SrMnO3 (space group P63/mmc) by DFT (PBEsol) (remark: not the ground state) -> calculated density 5.213 g/cm3, average nearest-neighbor distance ⟨d_NN⟩ 2.053 Å, a-axis lattice constant 5.395 Å, unit-cell parameter c 4.817 Å, mean nearest-neighbour (NN) distance of strontium for a coordination number of 12 2.811 Å
CaAs3 (space group C2/m, monoclinic) by DFT (r2SCAN) -> a-axis lattice constant 9.111 Å, cell length b 7.625 Å, unit-cell parameter c 5.839 Å, calculated density 4.691 g/cm3, average nearest-neighbor distance ⟨d_NN⟩ 2.582 Å, lattice angle β of the conventional cell 112.4 deg [experiment: CaAs3 (CaP3 type, P-1): density 4.78 g/cm³ (X-ray density, X-ray diffraction)]
NbP (space group I41md), (110) surface, 7.0 Å film by rSCAN -> E_vac − E_F 3.99 eV
MgZn3O4 (space group P3m1, trigonal), Al-for-Zn substitution (site 3 of 3), substituted fraction x = 1/12 by DFT (r2SCAN) -> theoretical largest spacing between adjacent energy levels near the Fermi level 1.554 eV, theoretical energy gap between occupied and unoccupied states 0.000 eV [experiment: MgZn3O4 (alloy, P63mc): band gap 3.83 eV (film, optical absorption)]
In2Ga2P2SbAs (space group Cm, monoclinic) by PET-OMAD-S+D3(BJ) (machine-learned potential) -> polycrystalline longitudinal sound velocity 4.324 km/s, polycrystalline transverse sound velocity 2.270 km/s, θ_D^el 259.9 K
Ni3IrSi4 (space group Pm, monoclinic), Al-for-Si substitution (site 2 of 4), dopant: Al, 12.5% by DFT (PBEsol) -> a-axis lattice constant 5.302 Å, cell length b 3.247 Å, unit-cell parameter c 5.829 Å, average distance from the dopant site to its 8 nearest neighbors 2.517 Å, lattice volume change on a per-atom basis 0.510 %
Mg4ZnO5 (space group C2/m, monoclinic) by MACE-MPA-0+D3(BJ) (machine-learned potential) -> ΔH_f -2.68 eV/atom
WSe2, sheet by DFT (PBEsol) -> a-axis lattice constant 3.272 Å, thickness d from the bottommost to the topmost atom 3.351 Å
Mo3SeS5 (space group Cm, monoclinic) by DFT (LDA) -> directionally averaged hole effective mass (harmonic mean) 0.679 m₀
ZrNi, slab model of the (010) surface, approximately 15 Å thick, with Ti on the outermost Zr sites by DFT (PBEsol) -> average nearest-neighbor distance ⟨d_NN⟩ 2.551 Å, thickness d from the bottommost to the topmost atom 12.01 Å, distance from a substituent to the closest unsubstituted atom of the slab 2.454 Å
SnPtS4, free-standing 2D crystal by DFT (PBE) -> directionally averaged hole effective mass (harmonic mean) 0.489 m₀
Bi3SbS2TeSe3 (space group Cm, monoclinic), free-standing 2D crystal, 2L by r2SCAN+D3(BJ) -> cleavage energy 0.34 J/m^2
SiO2, slab model of the (110) surface, approximately 11 Å thick, with Se on the outermost O sites by DFT (LDA) -> valence band maximum below the vacuum level 6.64 eV
CaSeO3 (space group Pnma, orthorhombic) by DFT (PBE) -> directionally averaged hole effective mass (harmonic mean) 1.832 m₀
Zr3TiO8 (space group I-42m, tetragonal), Nb-for-Zr substitution (4-fold site), substituted fraction x = 1/12 by DFT (PBE) -> a-axis lattice constant 5.064 Å, unit-cell parameter c 10.55 Å, average distance from the dopant site to its 4 nearest neighbors 1.980 Å, lattice volume change on a per-atom basis -0.290 %
MgHgSe2 (space group R3m, rhombohedral) by HSE06@PBE -> theoretical minimum direct energy gap 1.056 eV